{"formula": "α-quartz GeO2", "xc": "HSEsol", "calculated smallest direct gap [eV]": 5.293, "experimental value": "band gap = 6.6 eV (hexagonal, quartz type)"}
{"formula": "KLaZr2O6", "sg": "#25", "xc": "optB86b-vdW", "electron effective mass m* [mₑ]": 0.80}
{"formula": "Na3CuO2", "sg": "Ibam", "case": "-2.4% biaxial strain in the (001) plane, other dimensions held", "xc": "PBE", "calculated smallest direct gap [eV]": 1.483}
{"formula": "Y2Cl3Br3", "sg": "Pm", "xc": "PBEsol", "crystallographic density Dx [g/cm3]": 3.893, "⟨dNN⟩ [Å]": 2.764, "a [Å]": 7.645, "cell parameter along the b axis [Å]": 3.819, "conventional-cell β [degrees]": 109.3, "average distance from the Y site to its 9 nearest neighbors [Å]": 2.939}
{"formula": "ordered Ga1.5In0.5O3", "sg": "#8", "xc": "HSE06", "calculated smallest direct gap [eV]": 3.556, "experimental value": "Ga1.5In0.5O3 (alloy, monoclinic beta-Ga2O3 type (dominant), C2/m): band gap = 4.55 eV (film)"}
{"formula": "SnGeSi2O8", "sg": "#1", "case": "(001)-plane biaxial strain: -1.2%", "xc": "PBEsol", "longest O–neighbour distance in the first coordination sphere [Å]": 1.967, "out-of-plane strain normal to (001) [%]": 0.293}
{"formula": "ordered Ge0.125Si0.875", "sg": "#25", "case": "P = 2 GPa", "xc": "HSE06", "calculated energy gap [eV]": 1.1}
{"formula": "CsCl-type CoAl", "xc": "rSCAN", "magnetization M [μ_B/atom]": 0.1}